{"compound": "InPd2Tm2", "space_group": "No. 127", "method": "DFT-r2SCAN", "remark": "4f levels left out", "calculated band gap [eV]": 0.00}
{"compound": "As2Se6SnTl2", "space_group": "No. 147", "measured": "band gap = 1.08 eV (powder, diffuse reflectance)", "method": "r2SCAN+rVV10", "calculated band gap [eV]": 0.80}
{"compound": "I8K2Sr3", "space_group": "No. 12", "system": "start: HSE06", "method": "GW (G₀W₀@HSE06)", "calculated band gap [eV]": 6.65}
{"compound": "Rb2SnTe5", "space_group": "I4/mcm", "method": "DD-r2SCANH with spin-orbit coupling", "calculated band gap [eV]": 1.03}
{"compound": "Al2As2K2O7", "space_group": "No. 164", "method": "DFT-HSE06", "calculated band gap [eV]": 5.66}
{"compound": "As2S5", "space_group": "No. 2", "measured": "As2S5 (amorphous): optical gap = 2.2 eV (optical absorption edge)", "method": "DFT-HSE06", "calculated band gap [eV]": 2.42}
{"compound": "Ga2Se2Te", "space_group": "No. 109", "method": "DFT-HSE06", "calculated band gap [eV]": 2.52}